Calculated properties

| Compound | Space group | Case | Method | Remark | Result | measured |
|---|---|---|---|---|---|---|
| LaPd2 | P6/mmm | - | GGA-PBE | - | theoretical band gap 0.00 eV | - |
| HgMgS2 | P3m1 | uniaxially strained by +2% along [0001] | GGA-PBE | - | energy relative to the unstrained cell 1.967 meV/atom; uniaxial stress, positive in tension 1.321 GPa | - |
| CdI2-type platinum diselenide | - | - | optB88-vdW | doubtful: it relaxed to a cell whose proportions differ from the given one's by over 8% | volume 21.8 Å³/atom | volume 20.18 Å³/atom (diffraction) |
| PbGe15 | P3m1 | - | DFT-LDA | - | volume 22.7 Å³/atom | - |
| NbW2GeSi5 | Cm | - | PET-OMat-S (machine-learned potential) | - | bulk modulus 191 GPa | - |
| TaWMo2As4 | Pmm2 | - | GGA-PBE | - | density of states within about 0.4 eV of the Fermi level 0.521 states/eV per atom | - |
| Li2CdSn | Fm-3m | - | GGA-PBE | - | volume 18.8 Å³/atom | - |
| InAlP2 | Cm | - | HSE06@PBE | - | theoretical band gap 2.22 eV | In0.5Al0.5P (zincblende random alloy, F-43m): smallest direct gap 2.6 eV (film, low-temperature optical absorption) |